DFT results

cubic antiperovskite Ba3SnO | r2SCAN+D3(BJ) | mean atomic volume 33 Å^3/atom; vs experimental value: volume 32.34 Å³/atom (diffraction)
CsClF6 in R-3, neutral F interstitial, 24-atom cell, from the pure elements | PBEsol | E_f 0.8 eV